Calculated properties

AlNiP (space group I4/mmm) was studied in DFT (PBEsol), where its frequency of the lowest Γ-point optical mode (negative values denote imaginary frequencies) equals 82.00 1/cm.
Within DFT (PBEsol), MgPdAgIn (space group F-43m) is found to have a frequency of the lowest Γ-point optical mode (negative values denote imaginary frequencies) of 94.00 1/cm, a dimensionless electron–phonon coupling λ<sub>el</sub>-ph of 0.328 and an electron mean free path (EMFP) at 300 K of 16.09 nm.
Within DFT (PBEsol), AgBiOSe (space group P4/nmm) (biaxially strained by -3% in the (110) plane) is found to have a frequency of the lowest Γ-point optical mode (negative values denote imaginary frequencies) of 41.52 1/cm.
When BaO (Fm-3m) is measured, the thermal conductivity is 3 W/(m K) (300 K, experimental value quoted from Landolt-Börnstein). NiAs-type barium oxide (space group P6<sub>3</sub>/mmc) was studied in r2SCAN meta-GGA, where its frequency of the lowest Γ-point optical mode (negative values denote imaginary frequencies) equals 79.18 1/cm, its lattice thermal conductivity at 300 K, averaged over x, y and z equals 4.652 W/mK, its lattice contribution to the thermal conductivity normal to the c axis at 300 K equals 4.372 W/mK, its lattice thermal conductivity parallel to c (300 K) equals 5.211 W/mK and its mean phonon thermal conductivity κ<sub>ph</sub> at 300 K, excluding phonon-isotope scattering equals 4.664 W/mK.
LaFeCoP<sub>2</sub> (space group I-4m2) was studied in DFT (PBEsol), where its frequency of the lowest Γ-point optical mode (negative values denote imaginary frequencies) equals 124.4 1/cm.
CsCl-type CoGa (-1% strain applied along the [001] axis) was studied in DFT (PBEsol), where its frequency of the lowest Γ-point optical mode (negative values denote imaginary frequencies) equals 242.7 1/cm.
Within HSE06 hybrid DFT, TiIrAl4 (space group Cmmm) is found to have a frequency of the lowest Γ-point optical mode (negative values denote imaginary frequencies) of -52.43 1/cm.
Ir2CuZn4 (space group Cmmm) was studied in SevenNet-l3i5 (machine-learned potential), where its frequency of the lowest Γ-point optical mode (negative values denote imaginary frequencies) equals 62.28 1/cm.
Within r2SCAN meta-GGA, strontium peroxide (space group Cmcm) (+2.25% uniaxial deformation along [001], cell otherwise fixed) is found to have a frequency of the lowest Γ-point optical mode (negative values denote imaginary frequencies) of 92.30 1/cm, a direction-averaged optical dielectric constant of 2.656 and a n<sub>avg</sub> (long-wavelength limit, mean over directions) of 1.630.
Within BLYP+D3(BJ), CaBi<sub>2</sub>O<sub>6</sub> (space group P-31m) (biaxially strained by +1% in the (0001) plane) (remark: doubtful: it relaxed to a cell whose proportions differ from the given one's by over 8%) is found to have a frequency of the lowest Γ-point optical mode (negative values denote imaginary frequencies) of 49.09 1/cm.
Within PET-OMat-S (machine-learned potential), chalcopyrite zinc silicon nitride (biaxially strained by +1% in the (110) plane) is found to have a frequency of the lowest Γ-point optical mode (negative values denote imaginary frequencies) of 165.5 1/cm.
Within PET-OMat-S (machine-learned potential), ScPd<sub>2</sub>Ag (space group P4/mmm) (constrained to the ScPd<sub>2</sub>Cu lattice) is found to have a frequency of the lowest Γ-point optical mode (negative values denote imaginary frequencies) of 142.3 1/cm.
ordered Ga<sub>0.4</sub>Al<sub>0.6</sub>P (space group I-4m2) was studied in GFN1-xTB (tight binding), where its frequency of the lowest Γ-point optical mode (negative values denote imaginary frequencies) equals 72.64 1/cm.
Al<sub>3</sub>NP<sub>2</sub> (space group Imm2) (20 GPa) was studied in r2SCAN meta-GGA, where its frequency of the lowest Γ-point optical mode (negative values denote imaginary frequencies) equals 126.5 1/cm.
indium antimonide-IV (space group Cmcm) (+1.2% strain applied along the [100] axis) was studied in PET-OMat-S (machine-learned potential), where its frequency of the lowest Γ-point optical mode (negative values denote imaginary frequencies) equals 12.48 1/cm.
magnesium fluorosilicate (space group Fm-3m) was studied in DFT-LDA, where its frequency of the lowest Γ-point optical mode (negative values denote imaginary frequencies) equals -57.15 1/cm, its direction-averaged optical dielectric constant equals 1.894, its n<sub>avg</sub> (long-wavelength limit, mean over directions) equals 1.376 and its signed birefringence (n<sub>ε</sub> − n<sub>ω</sub>) equals 0.000.
beta-beryllium oxide (-2% strain applied along the [110] axis) was studied in r2SCAN meta-GGA, where its frequency of the lowest Γ-point optical mode (negative values denote imaginary frequencies) equals 184.4 1/cm.
Within r2SCAN meta-GGA, CrB-type VB (space group Cmcm) (-2.4% uniaxial strain along [010]) is found to have a frequency of the lowest Γ-point optical mode (negative values denote imaginary frequencies) of 280.0 1/cm.
Within DFT (PBEsol), H3 K2 Rb1 (space group Immm, No. 71) is found to have a frequency of the lowest Γ-point optical mode (negative values denote imaginary frequencies) of -274.7 1/cm.
zinc-blende magnesium telluride (+6.75% shear, axes [001] and [110]) was studied in DFT (PBEsol), where its frequency of the lowest Γ-point optical mode (negative values denote imaginary frequencies) equals 238.0 1/cm, its direction-averaged optical dielectric constant equals 5.687 and its n<sub>avg</sub> (long-wavelength limit, mean over directions) equals 2.385.
MoGeSi (space group Cmmm) was studied in DFT (PBEsol), where its frequency of the lowest Γ-point optical mode (negative values denote imaginary frequencies) equals 162.1 1/cm, its dimensionless electron–phonon coupling λ<sub>el</sub>-ph equals 0.103 and its electron mean free path (EMFP) at 300 K equals 28.59 nm.
Ta2Se (space group P4/nmm) (+1% biaxial strain in the (001) plane) was studied in r2SCAN+D3(BJ), where its frequency of the lowest Γ-point optical mode (negative values denote imaginary frequencies) equals 45.75 1/cm.
Within PET-MAD-S 1.6 (machine-learned potential), In<sub>3</sub>P<sub>2</sub>Sb (space group Imm2) is found to have a frequency of the lowest Γ-point optical mode (negative values denote imaginary frequencies) of 52.04 1/cm, a lattice thermal conductivity at 300 K, averaged over x, y and z of 16.27 W/mK and a mean phonon thermal conductivity κ<sub>ph</sub> at 300 K, excluding phonon-isotope scattering of 16.39 W/mK.
Zr<sub>4</sub>CN<sub>3</sub> (space group R-3m) (+1.5% shear, axes [0001] and [1-100]) was studied in DFT (PBEsol), where its frequency of the lowest Γ-point optical mode (negative values denote imaginary frequencies) equals 123.5 1/cm.